We ran TM on a Bi2Te2Se(010) slab [P21/m] (d_slab = 4.3 Å) and found that its electron affinity is 4.5 eV.

We ran r2SCAN on a neutral aluminum monovacancy in HfPtAl [P31m] (27-atom host supercell) and found that its density of states within about 0.4 eV of the Fermi level is 0.432 states/eV per atom.

When Cr2C (dichromium carbide) [I4/mcm] is calculated with SevenNet-l3i5 (machine-learned potential), the volume is 9 Å³ per atom.

When the (110) surface of HfZr2Zn3 [P4/mmm] (9.3 Å film) is calculated with AM05, the density of states within about 0.2 eV of the Fermi level is 0.954 states/eV per atom.

When a Rh3Ga(111) slab [Pm-3m] (d_slab = 8.8 Å) is calculated with PBEsol, the work function is 5.0 eV.

We ran SevenNet-l3i5 (machine-learned potential) on Ta6AuSb [P-4m2] and found that its volume is 18 Å³ per atom.

We ran r2SCAN on W substituting for V in GdVO4 [I41/amd] (25% W) and found that its calculated widest gap near the Fermi level is 3.127 eV and its calculated gap between filled and empty levels is 0.000 eV.

We ran WC on substitutional selenium on the phosphorus site (next to 4 In) in In4AlP4Sb [I-4m2] (1 out of 12) (remark: doubtful: it includes the strain energy of another functional's geometry) and found that its substitution energy is 0.1 eV.

When neutral antisite gallium on the boron sublattice in Ga3BNP3 [Amm2] (48-atom host supercell) is calculated with HSE06, the calculated widest gap near the Fermi level is 0.499 eV and the calculated gap between filled and empty levels is 0.499 eV.

We ran PBEsol on a neutral thallium interstitial in Cs2TlTiCl6 [R-3] (30-atom host supercell, chemical potentials taken from the elemental phases) and found that its formation energy is 1.3 eV.

We ran HSE06 on a Ca4Zn3In(100) slab [I4/mmm] (d_slab = 5.2 Å) and found that its work function is 3.0 eV.

We ran optB88-vdW on a Mn2Au3Al(110) slab [P4mm] (d_slab = 4.8 Å) (remark: doubtful: it includes the strain energy of another functional's geometry) and found that its surface energy is 1.2 J/m².

When Sc7Co2S2 [Imm2] is calculated with r2SCAN, the density of states within about 0.4 eV of the Fermi level is 0.733 states/eV per atom.

We ran PBEsol on a Fe8Co(110) slab [I4/mmm] (d_slab = 11.9 Å) and found that its magnetic moment is 2.3 μB per atom.

When a SrPd2Al(10-10) slab [P63/mmc] (d_slab = 11.3 Å) is calculated with r2SCAN, the mean distance to the nearest neighbour is 2.698 Å, the distance between the film's outermost nuclei is 9.920 Å and the shortest distance between two atoms is 2.522 Å.

When a neutral Y vacancy (site 2 of 2) in Y3Au7Ga4 [P-1] (28-atom cell, from the pure elements) is calculated with r2SCAN+SOC (remark: doubtful: it includes the strain energy of another functional's geometry), the formation energy is 3.6 eV.

We ran MS-PBEl on a Ni5Cu6(100) slab [C2/m] (d_slab = 12.2 Å) (remark: doubtful: it includes the strain energy of another functional's geometry) and found that its surface energy is 2.5 J/m².

We ran r2SCAN on substitutional tin on the aluminum site in LuAlB2O6 [R-3] (1 out of 4) and found that its lattice constant a is 4.731 Å, its lattice constant c is 15.41 Å, its mean distance from the doped site to its 6 nearest neighbours is 2.178 Å and its change in volume per atom is 5.057 %.

We ran HSE06 on Pb substituting for In (site 2 of 2) in KScIn2Br6 [R3] (1 in 6) and found that its calculated widest gap near the Fermi level is 2.874 eV, its calculated gap between filled and empty levels is 0.468 eV, its net spin moment of the cell is 1 μB and its largest spin moment on one atom is 0.741 μB.

When neutral antisite hafnium on the germanium sublattice in HfIrGe [P63mc] (36-atom host supercell) is calculated with r2SCAN+SOC, the density of states within about 0.4 eV of the Fermi level is 0.474 states/eV per atom.

We ran r2SCAN on Ge substituting for Al (4-fold site) in Sr2Ag4ZnAl3 [P-4m2] (1 in 12) and found that its lattice constant a is 4.567 Å, its lattice constant c is 10.54 Å, its mean distance from the doped site to its 4 nearest neighbours is 2.652 Å and its change in volume per atom is -0.129 %.

We ran HISS+SOC on In8PAs7 [Cm] and found that its calculated widest gap near the Fermi level is 0.637 eV and its calculated gap between filled and empty levels is 0.637 eV.

We ran TM on Y2Ni2O5 [P42/m] and found that its volume is 11 Å³ per atom.

We ran r2SCAN on a (10-10)-oriented surface of TaAs (tantalum arsenide) [P63/mmc] (d_slab = 11.6 Å) and found that its surface energy is 1.6 J/m².

When the (11-20) surface of Ca2Cu2AsSb [P-6m2] (4.3 Å film) is calculated with HSE06, the electron affinity is 2.8 eV.

We ran PBEsol on Ir substituting for Mg in MgCu2O3 [Pmmn] (1 in 8) (remark: doubtful) and found that its substitution energy is 5.3 eV.

We ran PBEsol on Ti3Ni3Ge2Si [P-62m] and found that its elastic constant C33 is 270.7 GPa, its elastic constant C44 is 123.8 GPa, its Poisson's ratio (Hill average) is 0.275, its longitudinal speed of sound in a polycrystal is 6.682 km/s, its transverse speed of sound in a polycrystal is 3.723 km/s and its elastic Debye temperature is 521.9 K.

When a WSi2C3(100) slab [I-4m2] (d_slab = 6.2 Å) is calculated with PBEsol, the density of states within about 0.2 eV of the Fermi level is 0.386 states/eV per atom.

We ran HISS on substitutional chlorine on the sulfur site in a sheet of SrS2O6 (strontium dithionate) (doped with 7.14% chlorine) and found that its electron affinity is 4.2 eV.

When substitutional silver on the iridium site in YIrAl4Si2 [P4/mmm] (1 out of 4) is calculated with r2SCAN, the lattice constant a is 4.218 Å, the lattice constant c is 8.015 Å, the mean distance from the doped site to its 8 nearest neighbours is 2.580 Å and the change in volume per atom is 0.889 %.

When a neutral titanium monovacancy (site 2 of 2) in Ti2Co2Ni2GaAl [P-4m2] (32-atom host supercell, chemical potentials taken from the elemental phases) is calculated with r2SCAN+rVV10 (remark: doubtful: it includes the strain energy of another functional's geometry), the formation energy is 3.6 eV.

We ran HSE06 on substitutional sodium on the copper site in 2H β-CuCNS (1 out of 8) and found that its calculated widest gap near the Fermi level is 3.522 eV and its calculated gap between filled and empty levels is 3.522 eV. In the lab, undoped CuCNS (P63mc) shows a band gap of 3.6 eV.